DFT results

Cr16Si2Al9 [C2/m] (close pair) was studied in LDA, where its electronic DOS in a window of about ±0.4 eV centered on the Fermi energy equals 0.743 states/eV per atom. Y3Sc5N8 [Cm] was studied in HSE06, where its calculated largest gap near EF equals 0.944 eV and its calculated energy separation between the highest filled and lowest empty states equals 0.944 eV. Ca3STe2 [P63/mmc] was studied in DD-RSH-CAM, where its calculated largest gap near EF equals 2.909 eV and its calculated energy separation between the highest filled and lowest empty states equals 2.909 eV. Within rVV10, a neutral tellurium-on-sulfur antisite (TeS) (site 3 of 3) in Mo3ReS6Te2 [Pmm2] (24-atom cell, μi = μi(pure element)) is found to have a defect formation energy of 1.2 eV. Neutral interstitial nitrogen (N_i) in LaRuPd2Al4 [R-3m] (32-atom cell, μi = μi(pure element)) was studied in PBEsol, where its defect formation energy equals -1.4 eV. Y2Pd2In [P4/mbm] was studied in r2SCAN, where its volume equals 22 Å³/atom. the Ti3MoCo2 (101) surface [P4/mmm] (slab thickness = 5.7 Å) was studied in MACE-MPA-0 (machine-learned potential), where its surface energy equals 2.5 J m⁻². A neutral mercury-on-zinc antisite (HgZn) (site 3 of 3) in Hg2Zn3Se2Te3 [Cm] (calculated in a cell of 30 atoms) was studied in HSE06, where its calculated largest gap near EF equals 0.625 eV and its calculated energy separation between the highest filled and lowest empty states equals 0.625 eV. Within optB88-vdW, BaCaZn2Sn2 [Imm2] is found to have an electronic DOS in a window of about ±0.4 eV centered on the Fermi energy of 0.280 states/eV per atom. Within r2SCAN, the (10-11) surface of TiRh3 [P63/mmc] (9.5 Å film) is found to have a mean NN distance of 2.597 Å, a geometric slab thickness excluding atomic radii of 8.836 Å and a shortest interatomic distance d_min of 2.574 Å. the HfZrCSb (11-20) surface [P-3m1] (slab thickness = 8.5 Å) was studied in PBEsol, where its electronic DOS in a window of about ±0.2 eV centered on the Fermi energy equals 0.464 states/eV per atom. Within mBEEF, V substituting for Cu in delafossite LaCuO2 [R-3m] (1 in 8) (remark: doubtful: differences from other cells or methods may come from unequal k-meshes, smearings or other settings) is found to have a maximum local spin moment of 1.952 Bohr magnetons. Within PBEsol, a neutral palladium self-interstitial (Pd_i) in PdAu7 [Fm-3m] (32-atom simulation cell, Pd-rich chemical potentials) (remark: doubtful) is found to have a defect formation energy of 4.4 eV. the MgZn2O3 (010) surface [Cc] (slab thickness = 14.5 Å) was studied in BEEF-vdW, where its calculated min. direct gap equals 1.803 eV. Measurements on MgZn2O3 (alloy, P63mc) find a band gap of 3.99 eV (film, optical transmission). B substituting for N (site 2 of 3) in Hf5TiC3N3 [P3m1] (1 in 9) was studied in HSE06, where its electronic DOS in a window of about ±0.4 eV centered on the Fermi energy equals 0.186 states/eV per atom. the Fe3Sn (111) surface [Pm-3m] (slab thickness = 6.5 Å) was studied in PBEsol, where its E_vac − EF equals 4.6 eV.